DFT results

[PET-OMat-S (machine-learned potential)] cubic strontium zirconium oxide (space group Pm-3m), at 5 GPa: V/N = 14.1 Å3/atom [observed: SrZrO3 (Pnma) at ambient pressure: volume 13.79 Å³/atom (diffraction)]
[PBE] GeRu (space group Pm-3m), uniaxially strained by -2.4% along [001]: V/N = 14.0 Å3/atom
[PBEsol] BiMnO2S (space group Fmm2): net magnetization = 0.00 μB/atom
[PBE] BAlSb2 (space group R3m), +0.5% biaxial strain in the (0001) plane (remark: doubtful: the average over energy may be far from the value at the Fermi level itself, and can even change the other way): density of states within about 0.2 eV of the Fermi energy = 0.041 states/eV per atom
[MACE-MPA-0 (machine-learned potential)] NaO6YZr2 (space group Fm-3m): ΔH_f = -3.00 eV per atom
[PET-OMat-S (machine-learned potential)] GeSiW (space group I4mm), uniaxially strained by -1.2% along [110]: strain energy = 2.572 meV atom⁻¹, uniaxial stress (tension positive) = -4.795 GPa
[PET-OMat-S+D3(BJ) (machine-learned potential)] GaInSSe (space group P3m1), at 2 GPa: V/N = 24.0 Å3/atom
[PBE] Fe8Co5Ni3 (space group P2/m), +0.8% biaxial strain in the (001) plane: calculated band gap = 0.00 eV
[PBE] Mo3Nb3Al2C4 (space group P-3m1), -1.5% uniaxial strain along [11-20], other dimensions held: mean distance to the closest neighbouring atom = 2.250 Å, minimum first-shell distance around Al = 2.787 Å, maximum distance from Al to its first-shell neighbors = 3.069 Å
[LDA] AgBF4 (space group Cmcm): ΔH_f = -2.42 eV per atom
[PBE+U] CoF3Li2O (space group C2/m): V/N = 10.4 Å3/atom
[SevenNet-l3i5 (machine-learned potential)] CaO6SrTi2 (space group P4mm): V/N = 12.2 Å3/atom
[RPBE+SOC] NbSSe, sheet, +0.75% uniaxial strain in its plane, at right angles to a shortest lattice vector: density of states within about 0.2 eV of the Fermi energy = 0.932 states/eV per atom
[PBE] BaFe2PbO6 (space group P4/mmm): net magnetization = 0.72 μB/atom
[PBE] Pb2CGe (space group P-4m2) (remark: doubtful): c = 6.322 Å
[SevenNet-l3i5 (machine-learned potential)] Ti2TaAl3 (space group P4/mmm): frequency of the lowest Γ-point optical mode (negative values denote imaginary frequencies) = 72.87 cm^-1
[rev-vdW-DF2] BrClNi (space group R3m): ΔH_f = -0.67 eV per atom
[r2SCAN] MoSi2-type CuHf2 (remark: without LO-TO splitting): maximum zone-center phonon frequency (no LO-TO splitting) = 163 cm^-1
[LDA] HfN3TiZr (space group P-3m1), P-3m1 site ordering, fraction of unlike pairs = 33% (remark: doubtful: it includes the strain energy of another functional's geometry): ΔH_f = -2.16 eV per atom
[PBE+D3(BJ)] Br2IRbSr (space group P4/mmm) (remark: doubtful): directionally averaged hole effective mass (harmonic mean) = 1.493 mₑ
[rev-vdW-DF2] PtTe2 (space group P-3m1): V/N = 26.3 Å3/atom [observed: volume 24.43 Å³/atom (diffraction)]
[PBE] C2FV3 (space group P-4m2): a = 2.777 Å, c = 8.083 Å, calculated density = 5.216 g/cc, mean distance to the closest neighbouring atom = 2.104 Å, minimum first-shell distance around V = 2.057 Å, maximum distance from V to its first-shell neighbors = 2.221 Å
[PBE] Pb2SSe, sheet (remark: doubtful): ionization energy = 4.42 eV
[PET-OMAD-S (machine-learned potential)] Si2TaZr (space group P2_1/m), uniaxially strained by -2.4% along [001]: strain energy = 5.145 meV atom⁻¹, uniaxial stress (tension positive) = -3.658 GPa